Simulation summary

* CsCl-type LaAg [Pm-3m]: rev-vdW-DF2 volume 27.2 Å³/atom; vs expt.: volume 26.58 Å³/atom (diffraction)
* rock-salt BaS: r²SCAN+D4 volume 32.9 Å³/atom; vs expt.: volume 32.58 Å³/atom (diffraction)
* LiCrGe2O6 [P21/c]: B3LYP isotropic shear modulus 63.0 GPa, isotropic Young's modulus 156 GPa, isotropic Poisson's ratio 0.238, elastic constant C11 197 GPa, elastic constant C12 78.8 GPa, elastic constant C13 59.1 GPa
* monoclinic CuO: revPBE volume 11.5 Å³/atom; vs expt.: volume 10.13 Å³/atom (diffraction)
* Na2Zn3(SeO3)4 [C2/c], on the r2SCAN structure: HISS computed least direct gap 5.92 eV
* FeGa3 [No. 136], on the r2SCAN structure: RPA formation energy -0.24 eV/atom; vs expt.: formation enthalpy -0.257 eV/atom (powder, 298 K, direct synthesis calorimetry)
* Eu3S4 [No. 220]: BLYP lattice constant a 8.779 Å; vs expt.: a = 8.537 Å (Th3P4 type)
* CaZn2 [Imma]: revPBE volume 22.1 Å³/atom
* corundum-type V2O3 [R-3c]: DFT-PBE spin moment of V 1.14 μB; vs expt.: ordered moment 1.2 μB (for V)
* YInO3 [No. 185]: PBE0 volume 13.9 Å³/atom; vs expt.: volume 13.86 Å³/atom (diffraction)
* rock-salt NaCl: r²SCAN0 lattice constant a 5.597 Å; vs expt.: a = 5.64 Å (298 K)
* szomolnokite (FeSO4·H2O) [C2/c]: rev-vdW-DF2 lattice constant a 6.976 Å, lattice constant b 7.672 Å, lattice constant c 7.595 Å, cell angle β 116.15 degrees; vs expt.: a = 7.086, b = 7.554, c = 7.78 Å (monoclinic kieserite type (alpha), single crystal, 293 K, C2/c setting, single-crystal XRD, on the paper's own axes)
* C15 HfZn2: revTPSS net magnetic moment 0.20 μB/atom
* spinel ZnCo2O4: r²SCAN+D3 lattice constant a 8.040 Å; vs expt.: a = 8.047 Å (spinel)
* monticellite (CaMgSiO4) [No. 62]: r²SCAN+rVV10 bulk modulus 114 GPa; vs expt.: bulk modulus 113 GPa (monticellite, 300 K)
* Ti3GeC2 [P63/mmc]: MS2 isotropic shear modulus 142 GPa, isotropic Young's modulus 341 GPa, isotropic Poisson's ratio 0.202, elastic constant C11 384 GPa, elastic constant C12 96.2 GPa, elastic constant C13 100 GPa; vs expt.: shear modulus 145 GPa (polycrystal, 298 K, resonant ultrasound spectroscopy), Young's modulus 343 GPa (312 MAX phase), Poisson's ratio 0.19